| Formula | Symmetry | System | Functional | Remark | Result | experimental value |
|---|---|---|---|---|---|---|
| Fe2Mn3Ge3 | #193 | Os_Fe center, 1 of 8 replaced | MACE-MPA-0 (machine-learned potential) | - | substitution energy 0.6 eV | - |
| VMoO5 | P4/n | F substituting for O (1-fold site), 5% F | B1WC | - | calculated widest gap near the Fermi level 1.910 eV; calculated gap between filled and empty levels 1.910 eV; net spin moment of the cell 5 μB; largest spin moment on one atom 1.772 μB | undoped VMoO5 (P4/n): band gap = 1.6 eV (photoacoustic spectroscopy) |
| AlAgTe2(100) slab | #31 | 8.8 Å thin film | SevenNet-0 (machine-learned potential) | - | surface energy 0.1 J/m² | - |
| Pb2Mg2Se3Te | #1 | neutral V_Mg center (next to 4 Se and 2 Te), 32-atom supercell, referenced to the pure elements | HSE06 | doubtful: it includes the strain energy of another functional's geometry | formation energy 3.3 eV | - |
| Zn2Cd3MgO6 | #146 | - | HSE06 | - | lattice constant a 5.892 Å; lattice constant c 16.80 Å | - |
| Y3PdAg2 | P4/mmm | - | HSE06 | - | density of states within about 0.4 eV of the Fermi level 0.593 states/eV per atom | - |
| AlZrSc2Si | #123 | - | PBEsol | - | bulk modulus 76 GPa | - |
| PtSeTe | #156 | neutral V_Te center, periodic cell with 27 atoms | r²SCAN+rVV10 | - | density of states within about 0.4 eV of the Fermi level 0.373 states/eV per atom | - |
| CuCaP2 | - | (100) slab, slab thickness of about 10 Å, indexed in the ordered cell, Ca atoms nearest the surface replaced with Y | HSE06 | doubtful | density of states within about 0.2 eV of the Fermi level 0.208 states/eV per atom | - |
| Pd5S2 | #2 | neutral V_Pd center (4-fold site), in the sulfur-rich limit, using a cell of 28 atoms | PBEsol | - | formation energy 0.1 eV | - |
| InAu8 | #139 | - | r2SCAN | - | volume 18 Å³ per atom | - |
| Fe2SrBa3O9 | #164 | neutral V_Fe center, periodic cell with 45 atoms | optB88-vdW | not the ground state | net spin moment of the cell 20 μB; largest spin moment on one atom 2.245 μB | - |
| CuAg2Mg(110) slab | #225 | 11.1 Å thin film | LDA | - | work function 4.5 eV | - |
| GaMg2Ag2Y2 | #8 | - | PET-MAD-S 1.6 (machine-learned potential) | - | transverse speed of sound in a polycrystal 2.167 km/s; elastic Debye temperature 257.8 K | - |
| AlGaBAs3(010) slab | #44 | 11.3 Å thin film | HSE03 | - | calculated smallest direct gap 1.106 eV | - |
| GaIn6P4As3 | #8 | S_As center (next to 4 In), 1 of 9 replaced | r2SCAN | - | lattice constant a 7.280 Å; lattice constant b 4.201 Å; lattice constant c 24.11 Å; mean distance from the doped site to its 4 nearest neighbours 2.639 Å; change in volume per atom 0.382 % | - |
| LaRu2Si2N | I4/mmm | (100) surface, 6.1 Å film | HSE06 | doubtful: it includes the strain energy of another functional's geometry | surface energy 2.1 J/m² | - |
| In3SbS6(010) slab | #11 | 7.7 Å thin film | r²SCAN+SOC | doubtful: it includes the strain energy of another functional's geometry | surface energy 0.3 J/m² | - |
| In4La5Sr(110) slab | #123 | 11.0 Å thin film | PBEsol | - | work function 3.0 eV | - |
| NiC4N6 | P42/mnm | Ga substituting for Ni, 1 in 4 | N12 | - | net spin moment of the cell 5 μB; largest spin moment on one atom 1.450 μB | - |
| Mg10LaPd2 | P-1 | neutral H interstitial, 26-atom cell | AM05 | - | density of states within about 0.4 eV of the Fermi level 0.481 states/eV per atom | - |
| NiIr4Ru4 | #139 | - | r2SCAN | - | formation energy 0.0 eV per atom | - |
| ZnCo2Si | - | (110) slab, slab thickness of about 11 Å, indexed in the ordered cell, Co atoms nearest the surface replaced with Ni | HSEsol | doubtful | largest spin moment on one atom 1.248 μB | - |
| Ni5Pd(11-20) slab | #187 | 5.1 Å thin film | PBEsol | - | surface energy 2.3 J/m² | - |